DFT results

Au2SiS4 (P2/m) was studied in r2SCAN+rVV10, where its volume per atom equals 24.5 Å³/atom. Within r²SCAN, orthorhombic FeAl6 (Cmcm, #63) is found to have a theoretical E_gap of 0.00 eV. orthorhombic Tl2ZnBr4 (Ibam, #72) was studied in r2SCAN+rVV10, where its E_f equals -0.97 eV atom⁻¹. wurtzite cadmium telluride (P6_3mc, #186) was studied in HSE06 with spin-orbit coupling, where its HSE06-calculated overall uniaxial share of spin polarisation at the conduction band edge equals 50 %, its HSE06 VBM valley splitting equals 0.000 meV and its HSE06 lowest direct band gap minus fundamental band gap, both including spin–orbit coupling equals 0.00 eV. Within HSE06, monoclinic AsHBr2 (P2_1, #4) is found to have a theoretical E_gap of 3.58 eV. orthorhombic Gd2LuNi3Pb3 (Amm2, #38) was studied in r²SCAN, where its E_f equals -0.44 eV atom⁻¹. CaAgP (P-62m) was studied in r2SCAN+rVV10, where its E_f equals -0.88 eV atom⁻¹. tetragonal lithium orthothiostannate (I-4, #82) was studied in r²SCAN, where its volume per atom equals 21.3 Å³/atom. Within r2SCAN+U, tetragonal Cs6V2Cl5F7 (P4/mmm, #123) is found to have a theoretical min. direct gap of 1.38 eV. FeCo3P2 (P4mm) was studied in r²SCAN, where its net magnetic moment μ equals 0.00 Bohr magnetons per atom. SrHfO3 (Im-3) was studied in HSE06, where its theoretical E_gap equals 5.56 eV. Measurements on SrHfO3 (cubic perovskite, Pm-3m) find a band gap of 6.1 eV. orthorhombic sodium periodate (Pnc2, #30) was studied in r²SCAN, where its volume per atom equals 12.7 Å³/atom. In the lab, NaIO4 (I41/a) shows a volume of 14.18 Å³/atom (diffraction). cubic MnPd4Cu3 (Im-3m, #229) was studied in r²SCAN, where its volume per atom equals 13.6 Å³/atom. orthorhombic Pb2ZnF6 (Aea2, #41) was studied in HSE06, where its volume per atom equals 14.9 Å³/atom. Within PBEsol, trigonal Sr3Cu2H9 (P-3m1, #164) is found to have an E_f of -0.40 eV atom⁻¹. rhombohedral ordered LaGa0.5Al0.5O3 (R-3, #148) was studied in HSE06, where its net magnetic moment μ equals 0.00 Bohr magnetons per atom. hexagonal CaZnGe (P-6m2, #187) was studied in r²SCAN, where its shear modulus μ equals 41 GPa and its E equals 100 GPa. Within r²SCAN, tetragonal AcCuS2 (P4/nmm, #129) is found to have an E_f of -1.56 eV atom⁻¹. Within r²SCAN, monoclinic CuFeS4 (P2_1/c, #14) is found to have a net magnetic moment μ of 0.09 Bohr magnetons per atom. Within r²SCAN, LiWN2 (P63/mmc) is found to have a maximum on-site magnetic moment of 0.16 μB, a saturation magnetic polarisation J_s of 0.15 T, a magnitude of the spin polarization at the Fermi level of 51 % and an energy of the lowest non-ferromagnetic order relative to the ferromagnetic state of 8 meV per magnetic atom. Within r2SCAN+U, BaCo2(PO4)2 (R-3) is found to have an E_f of -2.46 eV atom⁻¹. LiCrSiO4 (Cmcm) (element: Li) was studied in r2SCAN+U, where its energy relative to competing phases after complete removal of lithium equals 177 meV per atom. Within PBE0, Cs2ZrF6 (P-3m1) is found to have a volume per atom of 20.5 Å³/atom. Measurements on it find a volume of 19.81 Å³/atom (diffraction). tetragonal gamma-lithium aluminate was studied in r²SCAN, where its calculated density equals 2.63 g/cc, its ΔE vs. competing phases equals 11 meV per atom and its crystal binding energy relative to isolated atoms equals 5.67 eV atom⁻¹. As measured, it has a density of 2.55 g/cm³ (γ).